- Al2B6N5P3 (P3m1), biaxially strained by -3% in the (0001) plane: DFT (PBEsol) frequency of the lowest Γ-point optical mode (negative values denote imaginary frequencies) 69.33 1/cm
- InHf2N (P63/mmc): PET-MAD-S 1.6 (machine-learned potential) frequency of the lowest Γ-point optical mode (negative values denote imaginary frequencies) 45.99 1/cm
- Ga6InAs5Sb2 (Imm2): DFT (r2SCAN) frequency of the lowest Γ-point optical mode (negative values denote imaginary frequencies) 34.96 1/cm
- Pd3CaB (P4mm): DFT (r2SCAN) frequency of the lowest Γ-point optical mode (negative values denote imaginary frequencies) 110.1 1/cm
- famatinite Cu3SbS4 (I-42m): DFT (PBEsol) frequency of the lowest Γ-point optical mode (negative values denote imaginary frequencies) 75.53 1/cm, κ_l,avg (300 K) 7.279 W/(m·K), in-plane (⊥ c) lattice thermal conductivity at 300 K 7.685 W/(m·K), mean phonon thermal conductivity κ_ph at 300 K, excluding phonon-isotope scattering 7.356 W/(m·K) [measured: thermal conductivity = 2.7 W/(m K) (300 K), thermal conductivity = 3.4 W/(m K) (polycrystal, 98% dense, 300 K, laser flash)]
- GaAl4N5 (I4/m), +0.5% uniaxial strain along [001]: DFT (r2SCAN) frequency of the lowest Γ-point optical mode (negative values denote imaginary frequencies) 251.7 1/cm, κ_l,avg (300 K) 29.23 W/(m·K), in-plane (⊥ c) lattice thermal conductivity at 300 K 29.77 W/(m·K), κ_L along the c axis at 300 K 28.14 W/(m·K), mean phonon thermal conductivity κ_ph at 300 K, excluding phonon-isotope scattering 29.43 W/(m·K)
- ZrCa6S8 (Fm-3m): PET-OMat-S (machine-learned potential) frequency of the lowest Γ-point optical mode (negative values denote imaginary frequencies) 102.5 1/cm, κ_l,avg (300 K) 4.919 W/(m·K), mean phonon thermal conductivity κ_ph at 300 K, excluding phonon-isotope scattering 4.997 W/(m·K)
- chalcopyrite copper indium sulfide, biaxially strained by -1.5% in the (001) plane: DFT (PBEsol) frequency of the lowest Γ-point optical mode (negative values denote imaginary frequencies) 71.89 1/cm, κ_l,avg (300 K) 11.43 W/(m·K), in-plane (⊥ c) lattice thermal conductivity at 300 K 10.96 W/(m·K), κ_L along the c axis at 300 K 12.36 W/(m·K), mean phonon thermal conductivity κ_ph at 300 K, excluding phonon-isotope scattering 11.50 W/(m·K) [measured: unstrained CuInS2 (chalcopyrite, I-42d): thermal conductivity = 0.037 W/(cm K)]